MACE-MPA-0 (machine-learned potential) predicts that FePt3 (P6_3/mmc, No. 194) has a volume per atom of 14.9 Å^3/atom. Experiment gives FePt3 (Pm-3m) a volume of 14.42 Å³/atom (diffraction).

GGA-PBEsol predicts that Bi2SiO5 (Cmc21) has a volume per atom of 13.8 Å^3/atom.

r2SCAN meta-GGA predicts that CdInPSe (R3m, No. 160) has a volume per atom of 27.2 Å^3/atom.

MACE-MPA-0 (machine-learned potential) gives Cs2KHSe2O8 (C2/m) a volume per atom of 19.5 Å^3/atom.

GGA-PBEsol predicts that SrRu2GeAs (I4mm, No. 107) has a volume per atom of 18.6 Å^3/atom.

GGA-PBEsol gives Zr5Al3 (Fmmm, No. 69) a volume per atom of 19.7 Å^3/atom.

GGA-PBEsol gives V4InAlC2 (P-6m2, No. 187) a volume per atom of 12.3 Å^3/atom.

PET-OMat-S (machine-learned potential) predicts that Hf5MnRh4 (P4/mmm, No. 123) has a volume per atom of 17.0 Å^3/atom.

GGA-PBEsol gives Ca4PS2Cl (I4/mmm, No. 139) a volume per atom of 23.1 Å^3/atom.

r2SCAN meta-GGA gives AlTiSiN (P6_3mc, No. 186) a volume per atom of 12.0 Å^3/atom.

HSE06 hybrid DFT gives AgTlI2 (I4/mcm, No. 140) a volume per atom of 35.2 Å^3/atom. Measurements on AgTlI2 (I4/mcm) find a volume of 33.30 Å³/atom (diffraction).

GGA-PBEsol predicts that Zr3Mn3Ge2Si (P-62m, No. 189) has a volume per atom of 15.6 Å^3/atom.